DFT results

compound & space group & theory & result & measured \\
\hline
InCrMo2O6 & R3 & r2SCAN+U & shear modulus μ 74 GPa; elastic modulus 197 GPa & - \\
orthorhombic potassium iron oxide KFeO$_{2}$ & Pbca, No. 61 & r²SCAN & largest local moment 3.50 Bohr magnetons; saturation magnetic polarisation J$_{s}$ 0.00 T; energy gain of the FM state over the most stable alternative spin configuration -449 meV per magnetic atom & ordered moment 3.91 μB (for Fe, neutron powder diffraction) \\
monoclinic MnInO$_{5}$As & C2/c, No. 15 & HSE & theoretical E$_{g}$ (direct) 2.34 eV & - \\
monoclinic PO$_{2}$F & P2$_{1}$, No. 4 & diffusion Monte Carlo on cohesion (with LDA's fixed nodes) & DMC atomization energy per atom 4.84 eV per atom & - \\